According to rigid-ion Morse (force field), thortveitite (Sc2Si2O7) in C2/m (-1.5% biaxial strain in the (100) plane) has a volume of 11.4 Å³ per atom. Experiment gives unstrained Sc2Si2O7 (C2/m) a volume of 11.47 Å³/atom (diffraction).
According to PET-OMat-S (machine-learned potential), In3Ga5P8 in No. 156 has a volume of 22.9 Å³ per atom.
At the r²SCAN+SOC level, Sc2Pd2CuAu in No. 38 shows a volume of 16.7 Å³ per atom.
At the N12 level, CdCl3 in C2 (remark: doubtful: it relaxed to a cell whose proportions differ from the given one's by over 8%) shows a volume of 41.8 Å³ per atom.
According to optB88-vdW, YTiN2 in No. 166 has a volume of 11.9 Å³ per atom.
At the BLYP level, AlB2-type CaSi2 (under 2.5 GPa pressure) shows a volume of 20.8 Å³ per atom. As measured, CaSi2 (P-3m1) at ambient pressure has a volume of 22.25 Å³/atom (diffraction).
At the HSE06 level, NaScBi2O6 in No. 146 shows a volume of 14.0 Å³ per atom.
At the PBEsol level, ZnPbP2 in No. 122 shows a volume of 23.5 Å³ per atom.
At the PET-MAD-S 1.6 (machine-learned potential) level, Ag in No. 225 (-2% uniaxial deformation along [110]) shows a volume of 17.3 Å³ per atom. When unstrained Ag (Fm-3m) is measured, the volume is 17.06 Å³/atom (diffraction).
According to PET-OMat-S (machine-learned potential), Ti5Ru in No. 65 has a volume of 16.4 Å³ per atom.
At the PET-OMAD-S (machine-learned potential) level, marcasite-type FeSe2 in No. 58 (under 4 GPa pressure) shows a volume of 15.4 Å³ per atom. In the lab, FeSe2 (Pnnm) at ambient pressure shows a volume of 16.61 Å³/atom (diffraction).
According to r²SCAN+rVV10, NbCu5 in No. 65 has a volume of 12.5 Å³ per atom.
According to BEEF-vdW, La2NbAsO8 in No. 119 (biaxially strained by +1% in the (100) plane) has a volume of 16.5 Å³ per atom.
According to PBEsol, HfTiNS in No. 160 has a volume of 12.9 Å³ per atom.
According to PET-OMat-S (machine-learned potential), SrScPt2Ga4 in No. 38 has a volume of 19.1 Å³ per atom.
At the PBEsol level, SiGe in P-4m2 (+1% uniaxial strain along [100]) shows a volume of 21.4 Å³ per atom.